Calculations on rhombohedral VScFe2O6 [R3] with r²SCAN+U yield an E_form of -2.44 eV atom⁻¹.

Calculations on orthorhombic PNH3Cl3 [Pmn21] with r²SCAN+rVV10 yield a net magnetization of 0.00 μB/atom.

Calculations on tetragonal Bi3Ba4KO [I4/mcm] with HSE06 with spin-orbit coupling yield a HSE06 direct–fundamental gap difference including SOC of 0.11 eV and a SOC-induced band gap narrowing (HSE06) of 0.24 eV.

Calculations on triclinic MnLi2F4 [P1] with DFT-r2SCAN (remark: the magnetic order is undecided) yield a maximum local magnetic moment of 4.15 μ_B, a magnetic polarization J of 0.39 T and a lowest energy among non-FM spin configurations, referenced to FM of -11 meV per magnetic atom.

Calculations on monoclinic K2P4O11 [C2] with DFT-r2SCAN yield an E_form of -2.32 eV atom⁻¹.

With HSEsol, we obtain for tetragonal GaNaGeSe4 [I-4] a calculated band-gap energy of 3.03 eV.

With r²SCAN+U+rVV10, we obtain for orthorhombic Fe3K5Cl12 [Fmm2] a mass per unit volume of 2.40 g/cm3 and an energy relative to competing phases of 32 meV per atom.

Experiment gives LaRh3 (R-3m) a volume of 18.06 Å³/atom (diffraction). With DFT-PBE, we obtain for LaRh3 [R-3m] a V/N of 18.4 Å3/atom.